Ga2Al2As3Sb [C2] (-2% biaxial strain in the (001) plane) was studied in r2SCAN+rVV10, where its computed minimum direct energy gap equals 1.187 eV.
Cd5SSe3Te [R3m] (+2.4% uniaxial strain along [11-20]) was studied in PBE0+SOC, where its computed minimum direct energy gap equals 1.130 eV, its elastic strain energy equals 2.404 meV/atom and its σ (uniaxial, tension positive) equals 1.094 GPa.
rhombohedral Ag2SrGeCl6 [R3, no. 146] was studied in B3PW91, where its computed minimum direct energy gap equals 4.757 eV.
trigonal ordered Sc0.25Al0.75N [P3m1, no. 156] ((0001) in-plane biaxial strain of -0.5%) was studied in DD-RSH-CAM, where its computed minimum direct energy gap equals 5.017 eV.
orthorhombic YAuOS [Cmme, no. 67] was studied in HSE06, where its computed minimum direct energy gap equals 1.149 eV.
Within HSE06, cubic Ra2ZrSnO6 [Fm-3m, no. 225] is found to have a computed minimum direct energy gap of 5.514 eV.
orthorhombic Cu3TaSe2Te2 [Cmm2, no. 35] was studied in HSE06, where its computed minimum direct energy gap equals 2.455 eV.
rhombohedral NaRhO2 [R3m, no. 160] was studied in HSE06, where its computed minimum direct energy gap equals 3.252 eV. Measurements on NaRhO2 (R-3m) find a band gap of 1.8 eV (298 K, UV-vis diffuse reflectance).
rhombohedral GaAl3BAs5 [R3m, no. 160] was studied in AM05, where its computed minimum direct energy gap equals 0.241 eV.
SiN2 [Pa-3] was studied in DD-RSH-CAM, where its computed minimum direct energy gap equals 8.287 eV.
Within HSE06+D3(BJ), H2SeCl [P1] (at 2 GPa) is found to have a computed minimum direct energy gap of 3.862 eV.
trigonal Ca3Bi2 [P-3m1, no. 164] was studied in PBEsol, where its computed minimum direct energy gap equals 0.364 eV.
Within CAM-B3LYP, Al3PSb2 [Pmm2] (on the lattice of Ga3PSb2) is found to have a computed minimum direct energy gap of 3.730 eV.
Within LDA, rhombohedral Be3CdS3Se [R3m, no. 160] is found to have a computed minimum direct energy gap of 0.955 eV.
Within LDA, K2HgSiSe4 [I-42m] (+2.4% uniaxial strain along [001]) is found to have a computed minimum direct energy gap of 1.852 eV.
rutile GeO2 was studied in revPBE0, where its computed minimum direct energy gap equals 4.477 eV. In the lab, GeO2 (P42/mnm) shows a band gap of 4.68 eV (rutile, 10 K, optical absorption).